Computed values

| Crystal | Symmetry | Case | Method | Remark | Result | expt. |
|---|---|---|---|---|---|---|
| Ga5AlP6 | P3m1 | - | PET-OMat-S (machine-learned potential) | - | enthalpy of formation -0.46 eV per atom | - |
| TiCu | P-6m2 | -0.8% biaxial strain parallel to (0001) | DFT (LDA) | - | volume 13.0 Å³/atom | unstrained TiCu (P4/mmm): volume 14.08 Å³/atom (diffraction) |
| Ba2ZrTiO6 | P4/mmm | [001] axis strained uniaxially by +3% | DFT (LDA) | doubtful | average electron effective mass 0.66 m0 | - |
| ZrTi2TaVN5 | Imm2 | -4.5% uniaxial strain along [001] | DFT (LDA) | - | total magnetic moment per atom 0.00 μB/atom | - |
| Co2Ni2VSi3 | Pm | - | RPBE | - | volume 12.0 Å³/atom | - |
| La2AlAs3 | P-6m2 | at 2 GPa | revPBE | - | electronic density of states near the Fermi level (within about 0.2 eV) 0.500 states/eV per atom | - |
| Ru6PtNiSi4 | Pm | - | PET-OMat-S (machine-learned potential) | - | G_H 90.24 GPa; polycrystalline Young's modulus (Hill) 240.2 GPa | - |
| YPbPI2 | P-6m2 | - | DFT-r2SCAN | doubtful: it includes the strain energy of another functional's geometry | enthalpy of formation -0.73 eV per atom | - |
| CdHgTe2 | P3m1 | +1% biaxial strain in the (0001) plane | DFT-HSE06 | - | calculated direct gap E_g,dir 0.362 eV | - |
| VO | Pm-3m | constrained to the NbO lattice | MACE-MPA-0 (machine-learned potential) | - | v_L (polycrystal) 6.305 km/s; transverse acoustic velocity v_T in polycrystalline form 3.165 km/s; Debye temperature from elastic wave velocities 451.9 K | unstrained VO (Fm-3m): Debye temperature 614 K |
| SbSBr | - | atomically thin sheet | rev-vdW-DF2 | - | ionization potential (IP) 6.50 eV | - |
| Hf2SiMoN4 | P4mm | - | DFT-PBE | - | calculated E_gap 0.00 eV | - |
| HfSn3Se8 | I-42m | - | DFT-PBEsol | - | volume 24.9 Å³/atom | - |
| ScTeCl | - | atomically thin sheet, constrained to the GaTeCl lattice | DFT-PBE | - | ionization potential (IP) 7.14 eV | - |
| YScGa2N4 | Cm | at 3 GPa | DFT-HSE06 | - | calculated E_gap 2.42 eV | - |
| Sr2RuTaO6 | P4/mmm | - | DFT-PBEsol | - | electronic density of states near the Fermi level (within about 0.2 eV) 0.277 states/eV per atom; highest spin magnetic moment among all atomic sites 0.754 Bohr magnetons | - |
| CdZnO2 | P4/mmm | - | r²SCAN+rVV10 | - | electronic density of states near the Fermi level (within about 0.2 eV) 0.069 states/eV per atom | - |
| InGa4P5 | R3m | - | DFT-PBE | - | calculated direct gap E_g,dir 1.178 eV | - |
| KLaHf2O6 | Fm-3m | - | mBJ | - | calculated E_gap 2.57 eV | - |
| WTiMo2Te8 | Pmm2 | [100] axis strained uniaxially by -0.75% | rev-vdW-DF2 | - | lattice parameter a 3.542 angstrom; cell length b 13.86 angstrom; unit-cell parameter c 6.224 angstrom; crystal density 7.848 g/cm^3; ⟨d_NN⟩ 2.736 angstrom; shortest bond length from Ti to its first coordination sphere 2.744 angstrom | - |
| Nb2SnMoS8 | - | atomically thin sheet, uniaxial Δa/a_0 = +0.8%, with a the shortest lattice vector | GFN1-xTB (tight binding) | - | calculated E_gap 0.00 eV | - |
| HfZrSi2O8 | I-4m2 | - | MACE-MPA-0 (machine-learned potential) | without LO-TO splitting | highest optical phonon frequency at Γ 960 cm⁻¹ | HfZrSi2O8 (alloy, I41/amd): highest zone-centre phonon 1014 cm⁻¹ (Raman spectroscopy) |
| CoPd3 | Pm-3m | at 4 GPa | DFT-PBEsol | - | crystal density 11.68 g/cm^3; ⟨d_NN⟩ 2.669 angstrom; shortest Pd–X distance (X any atom) 2.669 angstrom | - |
| MgSnO3 | R-3 | ordering with R-3 symmetry, 62% of pairs unlike | rigid-ion Morse (force field) | - | energy difference ΔE with respect to the R-3 arrangement having 25% dissimilar-atom pairs 50.39 meV atom⁻¹ | - |
| A-type Y2O3 | P-3m1 | - | LDA (VWN) | - | calculated direct gap E_g,dir 4.280 eV | Y2O3 (Ia-3): band gap 5.7 eV |
| HfNbCN | P3m1 | - | DFT-PBEsol | - | electronic density of states near the Fermi level (within about 0.2 eV) 0.653 states/eV per atom; Fermi-surface average of v_F 3.039 10⁵ m/s | - |
| W4MnFeB4 | P4/m | - | DFT-r2SCAN | - | electronic density of states near the Fermi level (within about 0.2 eV) 0.325 states/eV per atom; spin polarization P close to the Fermi level -12.40 %; highest spin magnetic moment among all atomic sites 2.264 Bohr magnetons | - |
| PbSnP2 | P3m1 | - | PBE+D3(BJ) | - | volume 30.2 Å³/atom | - |
| Sc2TaVO8 | I-4 | - | vdW-DF-C09 | - | calculated direct gap E_g,dir 2.552 eV | - |
| WMo3S4Se4 | Cm | [001] axis strained uniaxially by +1.5% | MACE-MPA-0+D3(BJ) (machine-learned potential) | - | volume 19.2 Å³/atom | - |
| Mn2Ir4HgGe | R-3m | constrained to the Mn2Co4HgGe lattice | DFT-PBE | - | ⟨d_NN⟩ 2.460 angstrom; d_avg (Ir site to first-shell neighbours) 2.660 angstrom | - |
| RbHS | P21/m | on the lattice of KHS | DFT-PBEsol | - | ⟨d_NN⟩ 1.876 angstrom; mean distance d_avg of the 10 nearest atoms from the Rb site 3.161 angstrom | - |